DFT results

Crystal & Space group & Case & Functional & Remark & Result & experiment \\
\hline
cesium cadmium bromide & Pm$\bar{3}$m, No. 221 & in the unit cell of CsPbBr$_{3}$ & PBEsol+D3 & doubtful: the gap is so narrow that the bands may be inverted & average electron effective mass 0.12 m0 & - \\
Cs$_{2}$PtBr$_{3}$F$_{3}$ & Fmm2, No. 42 & - & PBE0 & - & calculated E$_{gap}$ 3.4 eV & - \\
In2Ga2AsSb3 & Pmm2 & on the lattice of In2Al2AsSb3 & PBEsol+D3(BJ) & - & calculated E$_{gap}$ 0.0 eV & - \\
α-manganese(II,III) oxide & - & biaxial ε$_{∥}$ = -1%, (100) plane & PBEsol & not the ground state & unit cell dimension c 9.266 angstrom; calculated density 4.969 g/cm^3; ⟨d$_{NN}$⟩ 1.939 angstrom; shortest O nearest-neighbour distance 1.927 angstrom; maximum distance from O to its first-shell neighbors 1.998 angstrom; out-of-plane strain ε$_{⊥}$ for the (100) orientation 0.686 % & unstrained Mn3O4 (I41/amd): a = 5.765, c = 9.442 Å (diffraction); unstrained Mn3O4 (hausmannite, I41/amd): density = 4.873 g/cm³ (293 K, X-ray density) \\
c-silicon & - & - & MACE-MPA-0 (machine-learned potential) & - & atomic volume 20 Å³ per atom & volume = 20.02 Å³/atom (298 K, diffraction) \\
ZnIn$_{4}$SiN$_{6}$ & Cm, No. 8 & - & PBE & - & lattice parameter a 5.913 angstrom; lattice parameter b 10.30 angstrom; unit cell dimension c 5.531 angstrom; calculated density 6.281 g/cm^3; ⟨d$_{NN}$⟩ 1.960 angstrom; conventional unit-cell parameter β 90.05 ° & - \\
scandium tantalate & C2/c, No. 15 & - & PBEsol & doubtful: it includes the strain energy of another functional's geometry & formation energy per atom -3.2 eV per atom & - \\
YSc$_{4}$N$_{5}$ & C2/m, No. 12 & biaxial ε$_{∥}$ = +2%, (001) plane & mBJ & - & calculated lowest direct bandgap 1.709 eV & - \\
RhCo & P-6m2 & - & WC & doubtful: it includes the strain energy of another functional's geometry & formation energy per atom 0.1 eV per atom & - \\
Ta$_{2}$NbN$_{3}$ & R32, No. 155 & biaxial ε$_{∥}$ = +0.8%, (10$\bar{1}$0) plane & r2SCAN & without LO-TO splitting & maximum zone-center phonon frequency (no LO-TO splitting) 582 cm^-1 & - \\
ZrTi2 & I4/mmm & - & PBE & - & calculated density 5.353 g/cm^3; ⟨d$_{NN}$⟩ 2.900 angstrom; lattice parameter a 2.996 angstrom; unit cell dimension c 12.92 angstrom; avg. NN distance at the Ti site (14 neighbors) 3.161 angstrom & - \\
ZrWO$_{5}$ & I4mm, No. 107 & - & PET-OMAD-S (machine-learned potential) & without LO-TO splitting & maximum zone-center phonon frequency (no LO-TO splitting) 1003 cm^-1 & - \\
ZrMo2ReS8 & P3m1 & +1.2% equibiaxial strain in (0001) & optB88-vdW & doubtful & density of states within about 0.4 eV of the Fermi energy 0.279 states/eV per atom & - \\
GeTiO$_{4}$ & P312, No. 149 & - & MACE-MPA-0+D3(BJ) (machine-learned potential) & - & atomic volume 20 Å³ per atom & - \\
TaSi$_{3}$Ge$_{4}$ & P$\bar{4}$3m, No. 215 & - & SevenNet-0 (machine-learned potential) & - & shear modulus (VRH average) 13.39 GPa; VRH Young's modulus 38.27 GPa; elastic modulus C$_{11}$ 109.0 GPa; elastic modulus C$_{12}$ 80.98 GPa; elastic modulus C$_{44}$ 12.99 GPa & - \\
SiGe$_{5}$N$_{8}$ & Pm, No. 6 & - & LAK & - & average electron effective mass 0.30 m0 & - \\
Sn$_{2}$SeTe & Cm, No. 8 & under uniaxial strain of +1.5% in the [001] direction & PBEsol & - & maximum distance from Te to its first-shell neighbors 3.242 angstrom; avg. transverse strain ε$_{T}$ -0.481 % & - \\
InAlN$_{2}$ & R3m, No. 160 & - & WC & - & calculated lowest direct bandgap 0.878 eV & Al0.5In0.5N (alloy, wurtzite, P63mc): optical gap = 2.56 eV (film, sputtered on sapphire, degenerate n-type 10^20-10^21 cm-3, Burstein-Moss shifted) \\
SiGeO$_{4}$ & P2$_{1}$, No. 4 & - & HSE06@PBE & - & calculated E$_{gap}$ 6.4 eV & - \\
B$_{2}$NSb & Amm2, No. 38 & - & r²SCAN+D3(BJ) & - & atomic volume 17 Å³ per atom & - \\
NaSbTe$_{2}$ & R$\bar{3}$m, No. 166 & under uniaxial strain of +3.6% in the [0001] direction & LDA & - & average electron effective mass 0.13 m0 & - \\
barium selenide & P6$_{3}$/mmc, No. 194 & 0.5 GPa, wurtzite starting geometry & GW (G₀W₀@LDA) & - & calculated lowest direct bandgap 3.306 eV & BaSe (NaCl structure, Fm-3m) at ambient pressure: smallest direct gap = 3.66 eV (2 K, at X) \\
YAlN$_{2}$ & C2, No. 5 & - & PBEsol & - & harmonic mean of the directional hole effective masses 0.457 m0 & - \\
Li$_{2}$TaNbO$_{6}$ & R3, No. 146 & biaxial ε$_{∥}$ = -1.2%, (0001) plane & PBE & - & harmonic mean of the directional hole effective masses 1.832 m0; E$_{strain}$ 3.642 meV atom⁻¹; average in-plane normal stress (+ tensile, − compressive) -3.872 GPa & - \\